Calculated properties

At the LDA level, cotunnite-type lead(II) bromide (No. 62) (6 GPa) shows a V/N of 24.8 A^3/atom. Experiment gives PbBr2 (Pnma) at ambient pressure a volume of 30.34 Å³/atom (diffraction).
According to PBEsol, YCo2Ni2Sn (No. 65) has a bulk modulus B_0 of 147 GPa.
According to PET-MAD-S 1.6 (machine-learned potential), SnSSe (No. 109) (under uniaxial strain of +0.5% in the [110] direction) has a V/N of 25.3 A^3/atom.
At the PBEsol level, SrMgBeN2 (No. 107) shows a lowest zone-center optical phonon frequency (negative if imaginary) of -194.3 1/cm.
At the PET-OMat-S (machine-learned potential) level, WV3N4 (No. 35) shows a lowest zone-center optical phonon frequency (negative if imaginary) of 230.0 1/cm.
According to SCAN, La3Zn2Al (P4/mmm) (remark: doubtful: it includes the strain energy of another functional's geometry) has an E_f of -0.36 eV/atom.
At the r2SCAN+D3(BJ) level, Cd2SrWO6 (No. 12) shows a static dielectric constant κ of 44.0.
At the PBEsol level, Mo3Al (No. 71) shows a ν (Hill average) of 0.302, a polycrystalline longitudinal sound velocity of 6.518 km s⁻¹, a transverse wave speed c_T in a polycrystalline solid of 3.469 km s⁻¹ and a θ_D from elastic constants of 466.8 K.